With PET-OMAD-S (machine-learned potential), we obtain for PtAu (P4/mmm) (+0.5% biaxial strain in the (110) plane) (remark: without LO-TO splitting) a top optical phonon of 175 cm⁻¹. Calculations on HfZrWMo3 (R3m) (ε_biax = -3% in the (0001) plane) with DFT-PBE yield a calculated band gap of 0.00 eV. Calculations on Na2MoO3 (C2/m) with DFT-PBEsol yield a density of states within about 0.4 eV of the Fermi level of 0.354 states/eV per atom. With GW (G0W0 from PBE), we obtain for KTaO2S (P4/mmm) (at 20 GPa) a calculated band gap of 1.48 eV. With DFT-PBE, we obtain for LaNbS4 (Cm) (at 2 GPa) a density of states within about 0.2 eV of the Fermi level of 0.521 states/eV per atom. With GW (G0W0 from PBEsol), we obtain for wurtzite magnesia (P6_3mc) (+1.5% [11-20]/[1-100] shear strain) a calculated band gap of 5.69 eV. As measured, unstrained MgO (NaCl type, Fm-3m) has a band gap of 8.0 eV. With PW91, we obtain for rutile GeO2 (P42/mnm) a calculated smallest direct gap of 1.220 eV. In experiments on GeO2 (P42/mnm), the band gap is 4.68 eV (rutile, 10 K, optical absorption). Calculations on double perovskite Y2MnNiO6 with PBE+U yield a volume of 11.2 Å³ per atom. Calculations on B20 cobalt monosilicide (P2_13) with DFT-PBE (remark: without LO-TO splitting) yield a top optical phonon of 423 cm⁻¹. Experimentally, it has a highest zone-centre phonon of 420 cm⁻¹ (single crystal, infrared reflectivity). Calculations on ScCu2GaO4 (P-3m1) with GW (G0W0 from PBE) yield a calculated band gap of 1.99 eV. With DFT (LDA), we obtain for Cd2PI (P3m1) (remark: doubtful: it includes the strain energy of another functional's geometry) an energy of formation of -0.27 eV per atom. With rVV10, we obtain for CrMoO6 (Pm) (remark: doubtful) a mean electron mass of 1.40 electron masses. Calculations on zirconium orthosilicate (R-3m) with SCAN yield a calculated band gap of 2.03 eV. In the lab, ZrSiO4 (body-centred tetragonal, I41/amd) shows a band gap of 6.5 eV (approximate experimental value). Calculations on InGaAlP3 (Cm) with PET-MAD-S 1.6 (machine-learned potential) yield a lowest optical phonon at the zone centre (negative if imaginary) of 82.55 cm⁻¹. Calculations on TiTaGe2Si2 (F222) with PET-OMat-S (machine-learned potential) yield a volume of 15.4 Å³ per atom. With DFT-r2SCAN, we obtain for CdV3PbO9 (Cc) a largest spin moment on one atom of 1.000 μB.